First-principles data

crystal; space group; system; theory; calculated bandgap [eV]; observed
chlorogermane (GeH₃Cl); Cmc2₁, #36; P = 1.5 GPa; HSE06+D3; 6.01; -
W₂VMo; Fm-3m, #225; -; GW (G₀W₀@PBEsol); 0.00; -
Li2Ba2ZrS5; C2/m; +1% biaxial strain in the (001) plane; HSE06; 1.91; -
calcium cyanamide (CaCN₂); R-3m, #166; -; HSE06; 4.83; -
AsNO; P3₂, #145; -; PBEsol; 2.21; -
silver phosphate (Ag₃PO₄); P-3m1, #164; under uniaxial strain of +1% in the [11-20] direction, other dimensions fixed; r2SCAN; 0.44; -
ordered Sn₀.₇₅Ge₀.₂₅O₂; R-3, #148; -; MVS; 1.97; -
BeHg3S2Se2; Fmm2; -1% biaxial strain in the (001) plane; HSE06; 1.02; -
Ag2HgSbTe4; I-42m; -; HSE06; 0.00; -
ordered Zr₀.₅Ti₀.₅N; P-3m1, #164; -; HSE06; 0.00; -
gallium tantalate (GaTaO₄); Cmmm, #65; -; HSE06; 3.70; GaTaO4 (P2/c): band gap 4.61 eV (powder, diffuse reflectance)
Rb₃LaCl₆; R-3, #148; -; HISS; 7.17; -